First-principles data

DFT-PBEsol run on monoclinic Mg₂Ge₃O₈ (C2/m), (100) face, 4.9 Å thick finished: theoretical band gap = 3.22 eV
SCAN run on TlGaPAs (R3m), (11-20) surface, 6.2 Å film finished: conduction band minimum below the vacuum level = 4.66 eV
PET-OMAD-S (machine-learned potential) run on Mg2Zn4S3Te3 (Cm) finished: G_Hill = 20.43 GPa, Hill Young's modulus EH = 54.27 GPa, highest zone-center phonon frequency of the computed cell = 353.1 cm-1, enthalpy of mixing ΔH_mix from the P3m1 end members Mg₂STe and Zn₂STe = 6.730 meV atom⁻¹, VRH Poisson's ratio = 0.328, longitudinal sound velocity vl (polycrystalline) = 4.258 km/s
PET-OMat-S (machine-learned potential) run on tetragonal Pt₃Te₂ (I4/mmm), isolated sheet, 1 monolayer (remark: doubtful: it includes the strain energy of another functional's geometry) finished: ΔEf = -0.11 eV atom⁻¹
DFT-PBE run on tetragonal GeSc₂Te₄ (I4̄m2), (100) face, 8.9 Å thick finished: conduction band minimum below the vacuum level = 4.16 eV
Stillinger-Weber (force field) run on rhombohedral Zn₅Se₂Te₃ (R3m) finished: compression modulus = 70 GPa
DFT-r2SCAN run on alpha-PbF2 (Pnma), (010) surface, 3.9 Å film (remark: doubtful: it includes the strain energy of another functional's geometry) finished: specific surface energy = 0.27 J/m^2
PW91 run on monoclinic Ag₂CO₃, (001) face, 5.0 Å thick finished: ionization energy = 5.81 eV
HSE06@PBE run on PbSe, (110) film, about 13 Å thick, with Cd for the outermost Pb finished: conduction band minimum below the vacuum level = 4.73 eV
PBEsol+D3(BJ) run on ilmenite-type ZnSnO3 (R-3), (0001) surface, 19.1 Å film finished: conduction band minimum below the vacuum level = 5.37 eV
PW91 run on 2H-TaS2 (P63/mmc), sheet, 2 layers finished: work function φ = 5.98 eV; vs observed: TaS2 (P63/mmc): work function 5.6 eV
PET-MAD-S 1.6 (machine-learned potential) run on Ta5NbN3 (Cm) finished: G_Hill = 110.3 GPa, Hill Young's modulus EH = 286.9 GPa, highest zone-center phonon frequency of the computed cell = 594.9 cm-1, enthalpy of mixing ΔH_mix from the P3̄1m end members Nb₂N and Ta₂N = -6.277 meV atom⁻¹